Simulation summary

1. Ba5Mg6 (P-6m2): PET-OMat-S (machine-learned potential) bulk modulus B0 15 GPa
2. lead monoxide (#225): PET-OMat-S (machine-learned potential) bulk modulus B0 89 GPa; vs measured: PbO (phase not stated): bulk modulus = 23.1 GPa
3. Ag2CaPbSSe3 (#1): MACE-MPA-0 (machine-learned potential) bulk modulus B0 35 GPa
4. RhTi2V3 (#166): r²SCAN bulk modulus B0 185 GPa
5. BeCuGaS3 (#9): MACE-MPA-0+D3(BJ) (machine-learned potential) bulk modulus B0 85 GPa
6. neptunium (#229): GGA-PBEsol bulk modulus B0 210 GPa; vs measured: Np (Pnma): bulk modulus = 119 GPa (polycrystal, 298 K, From ultrasonic speeds)
7. Ba4Fe (#221): MACE-MPA-0 (machine-learned potential) bulk modulus B0 12 GPa
8. Ga4LaRhSi2 (#123), at the lattice parameters of LaRhAl4Si2: HSE bulk modulus B0 106 GPa
9. TaFe4Au (F-43m): MACE-MPA-0 (machine-learned potential) bulk modulus B0 192 GPa
10. AlCdMg6 (#123): PET-OMAD-S (machine-learned potential) bulk modulus B0 44 GPa
11. Ta3W3Ru2 (Immm): GGA-PBEsol bulk modulus B0 275 GPa
12. Ga2HfZr (#14): PET-MAD-S 1.6 (machine-learned potential) bulk modulus B0 114 GPa